Simulation summary

Compound & Symmetry & Case & Theory & Calculated VBM–CBM gap [eV] & measured \\
\hline
InGaAs$_2$ & P$\bar{4}$m2 & lattice fixed to that of InGaSb$_2$ & hybrid DFT (HSE06) & 0.00 & Ga0.5In0.5As (alloy): band gap = 0.8 eV (polycrystal, 100 K, direct, n = 5e16 to 2.5e18 cm-3, photoconductivity) \\
Ga$_2$AlN$_3$ & P6$_3$mc & - & GW (G0W0 from PBE) & 3.59 & Ga2AlN3 (alloy, P63mc): band gap = 4.09 eV (film, photoluminescence peak) \\
CdGe$_2$I$_6$ & P$\bar{3}$m1 & (0001)-plane biaxial strain: +1% & PBE0@PBE & 3.31 & - \\
Ba2TiSnO6 & Fm-3m & at 8 GPa & GW (G0W0 from PBE) & 5.05 & - \\
α-B & R-3m & -1.6% biaxial strain in the (10-10) plane & hybrid DFT (HSE06) & 1.94 & unstrained B (β, R-3m): band gap = 1.5 eV (300 K) \\
WMoO$_6$ & P2$_1$ & (001)-plane biaxial strain: +1% & DFT-PBE & 1.27 & - \\
PtSe$_2$ & - & 2D slab, lattice fixed to that of PtS$_2$ & hybrid DFT (HSE06) & 1.59 & - \\
Si$_2$GeO$_6$ & C222 & pressure: 5 GPa & HSE06@PBE & 6.83 & - \\
In3P2As & Cm & -3% biaxial strain in the (001) plane & HSE06@PBE & 0.94 & - \\
SrSb$_2$O$_6$ & P$\bar{3}$1m & lattice fixed to that of CaSb$_2$O$_6$ & DFT (r2SCAN) & 3.85 & unstrained SrSb2O6 (P-31m): band gap = 5.0 eV (powder, optical) \\
Li$_2$GeTeO$_6$ & R3 & (11$\bar{2}$0)-plane biaxial strain: -1.5% & GW (G0W0 from PBE) & 3.67 & unstrained Li2GeTeO6 (R3): band gap = 4.65 eV (powder, diffuse reflectance) \\
BaAl$_2$HfO$_6$ & P4/mmm & - & DFT-PBEsol & 2.05 & - \\
AgMoP$_2$Se$_6$ & C2 & - & PBE0 & 2.19 & - \\
Ba$_6$SiGeO$_{10}$ & I$\bar{4}$2m & - & DFT-PBE & 3.19 & - \\
MoAs$_2$ & C2/m & +3.6% shear, axes [001] and [010] & DFT (LDA) & 0.00 & unstrained MoAs2 (C2/m): band gap = 0 eV (a metal, no gap) \\
LiNbO$_2$S & Cc & - & DFT (r2SCAN) & 0.95 & - \\